{"formula": "NaCaAt₃", "sg": "P6₃/mmc, hexagonal", "case": "P = 2 GPa", "xc": "optB88-vdW", "average volume per atom [Å³/atom]": 42}
{"formula": "AsSeCl", "sg": "C2/m, monoclinic", "case": "P = 1 GPa", "xc": "r2SCAN+D3(BJ)", "average volume per atom [Å³/atom]": 24}
{"formula": "MgAg₂In", "sg": "Fm-3m, cubic", "xc": "r2SCAN+SOC", "average volume per atom [Å³/atom]": 19}
{"formula": "zinc-blende gallium nitride", "sg": "F-43m, cubic", "case": "+0.75% [111] uniaxial strain", "xc": "GFN1-xTB (tight binding)", "average volume per atom [Å³/atom]": 13, "experiment": "unstrained GaN (P63mc): volume 11.52 Å³/atom (diffraction)"}
{"formula": "BaFeRhP2", "sg": "I-4m2", "xc": "MACE-MPA-0 (machine-learned potential)", "average volume per atom [Å³/atom]": 19}
{"formula": "Mo₃TiC₂Sn₂", "sg": "P3m1, trigonal", "xc": "r2SCAN", "average volume per atom [Å³/atom]": 15}
{"formula": "Pb₄S₂SeTe", "sg": "I-4m2, tetragonal", "case": "P = 1.5 GPa", "xc": "r2SCAN", "average volume per atom [Å³/atom]": 29}
{"formula": "zinc-blende ZnSe", "case": "+1.5% [001] uniaxial strain", "xc": "Stillinger-Weber (force field)", "average volume per atom [Å³/atom]": 23, "experiment": "unstrained ZnSe (F-43m): volume 22.55 Å³/atom (diffraction)"}
{"formula": "InGa2N2As", "sg": "P3m1", "xc": "HISS", "average volume per atom [Å³/atom]": 16}
{"formula": "TaRhRuCu", "sg": "F-43m, cubic", "xc": "PBEsol", "average volume per atom [Å³/atom]": 14}
{"formula": "WV₂Ru₅", "sg": "Fmm2, orthorhombic", "xc": "PET-OMAD-S (machine-learned potential)", "average volume per atom [Å³/atom]": 14}
{"formula": "MoPdNi₄", "sg": "F-43m, cubic", "xc": "r2SCAN", "average volume per atom [Å³/atom]": 12}
{"formula": "Hf₃RuGa₂", "sg": "P4/mmm, tetragonal", "xc": "PBEsol", "average volume per atom [Å³/atom]": 17}
{"formula": "MgAu2AgAl2", "sg": "P-3m1", "xc": "r2SCAN", "average volume per atom [Å³/atom]": 17}
{"formula": "Ba2ScAsS2O4", "sg": "I4/mmm", "xc": "PBEsol", "average volume per atom [Å³/atom]": 16}
{"formula": "beta-cristobalite silica", "sg": "I-42d, tetragonal", "xc": "r2SCAN", "average volume per atom [Å³/atom]": 15, "experiment": "SiO2 (P3121): volume 12.58 Å³/atom (diffraction)"}
{"formula": "Mg₃Cu₃S₄Te₂", "sg": "P3m1, trigonal", "case": "P = 4 GPa", "xc": "HSE06", "average volume per atom [Å³/atom]": 21}
{"formula": "Zr₄V₃CrGe₄", "sg": "C2/m, monoclinic", "case": "P = 15 GPa", "xc": "PET-OMAD-S (machine-learned potential)", "average volume per atom [Å³/atom]": 15}
{"formula": "HgAlSI", "sg": "P3m1, trigonal", "xc": "optB88-vdW", "average volume per atom [Å³/atom]": 30}
{"formula": "PdGeS₄", "sg": "C2/m, monoclinic", "xc": "optB86b-vdW", "average volume per atom [Å³/atom]": 19}
{"formula": "MgAu₂ZnGa", "sg": "P3m1, trigonal", "xc": "PBEsol", "average volume per atom [Å³/atom]": 18}
{"formula": "Co3Al", "sg": "I4/mmm", "xc": "PBEsol", "average volume per atom [Å³/atom]": 11}
{"formula": "Cd₃HgS₂Se₂", "sg": "R3m, rhombohedral", "xc": "HSE06", "average volume per atom [Å³/atom]": 27}
{"formula": "Co₃NiSi₈", "sg": "Pm-3m, cubic", "case": "biaxially strained by +3% in the (110) plane", "xc": "r2SCAN+rVV10", "average volume per atom [Å³/atom]": 13}